Simulation summary

A sheet of GeSb2Te4 (-1% uniaxial strain in its plane, at right angles to a shortest lattice vector) was studied in HSE06@PBE, where its computed min. direct gap equals 0.810 eV.
Within vdW-DF2, TiHf3O8 (C2/m) is found to have a computed min. direct gap of 2.227 eV.
Ga4AlBN6 (Cm) was studied in LDA, where its computed min. direct gap equals 2.611 eV.
Within GW (G₀W₀@PBE), gallium(III) nitride (GaN) (biaxial ε_∥ = -1%, (0001) plane) is found to have a computed min. direct gap of 2.900 eV. In the lab, unstrained GaN (2H, P63mc) shows a band gap of 3.39 eV (direct).
Within MS2, Mo2SSe2Te (P3m1) (biaxial ε_∥ = +1.5%, (0001) plane) is found to have a computed min. direct gap of 0.496 eV.
Within GLLB-SC, Sc2InN3 (C2/m) (+5.4% shear strain between [010] and [001]) is found to have a computed min. direct gap of 3.403 eV.
Ga2AlN3 (P3m1) ((0001)-plane biaxial strain: +4.5%, cell clamped out of plane) was studied in PBE, where its computed min. direct gap equals 1.661 eV. Measurements on Ga2AlN3 (alloy, P63mc) find a band gap of 4.09 eV (film, photoluminescence peak).
alpha-quartz SiO2 (P3221) (+3.6% biaxial strain in the (0001) plane) was studied in HSE06@PBE, where its computed min. direct gap equals 7.801 eV. Experiment gives unstrained SiO2 (P42/mnm) an optical gap of 8.75 eV (single crystal, 290 K, optical absorption threshold).
Within GW (G₀W₀@PBE), magnesia (MgO) ((111)-plane biaxial strain: +1.6%, cell clamped out of plane) is found to have a computed min. direct gap of 6.438 eV. In the lab, unstrained MgO (Fm-3m) shows a band gap of 7.8 eV (direct).
Au5HCl4 (I4/mmm) (using the Au5HBr4 cell parameters) was studied in PBEsol, where its computed min. direct gap equals 0.296 eV.
MgZnO2 (Pmn21) (+3% uniaxial strain along [001]) was studied in optB88-vdW, where its computed min. direct gap equals 1.777 eV. Measurements on MgZnO2 (alloy, P63mc) find a band gap of 4.5 eV (film).
Within HSE06@PBE, B20 RuGe (P213) (biaxial ε_∥ = +0.75%, (001) plane) (remark: doubtful: the step to a band edge, which was taken from another method's bands, may not hold here) is found to have a computed min. direct gap of 0.370 eV. Measurements on unstrained RuGe (B20 cubic, P213) find a band gap of 0.15 eV (ceramic, electrical resistivity).
Within LDA (VWN), HfSSe (P3m1) is found to have a computed min. direct gap of 1.418 eV.
Within optB88-vdW, ZrWO5 (I4mm) is found to have a computed min. direct gap of 1.321 eV.
Within GW (G₀W₀@LDA), GaAl2PAs2 (P3m1) (+1% uniaxial strain along [0001], other dimensions held) is found to have a computed min. direct gap of 1.863 eV.
aluminum nitride (AlN) was studied in GW (G₀W₀@PBE), where its computed min. direct gap equals 5.585 eV. As measured, it has a band gap of 6.2 eV (wurtzite, 298 K).
GaAl3B2N6 (P3m1) (at a pressure of 8 GPa) was studied in PBE, where its computed min. direct gap equals 3.808 eV.
Within PBE, GeTiO4 (P-421m) (-0.8% biaxial strain in the (001) plane) is found to have a computed min. direct gap of 1.447 eV.
In3GaTe4 (P3m1) was studied in PBE+D3(BJ) (remark: doubtful: the gap is so narrow that the bands may be crossed or inverted), where its computed min. direct gap equals 0.114 eV.
strontium sulphide (SrS) (Fm-3m) (using the SrSe cell parameters) was studied in GW (G₀W₀@LDA), where its computed min. direct gap equals 4.441 eV. Measurements on unstrained SrS (NaCl type, Fm-3m) find a smallest direct gap of 4.83 eV (single crystal, 2 K, direct gap at X point).
Within r2SCAN, Ba4Zr3SnO12 (P4/mmm) is found to have a computed min. direct gap of 3.715 eV.
SiSbAsO7 (P63) (+2.4% biaxial strain in the (11-20) plane) was studied in HSE06@PBE, where its computed min. direct gap equals 3.587 eV.
Within PBE, BAl2PAs2 (Imm2) is found to have a computed min. direct gap of 0.665 eV.
Within HSE06, Ge3Si5 (P3m1) is found to have a computed min. direct gap of 1.263 eV.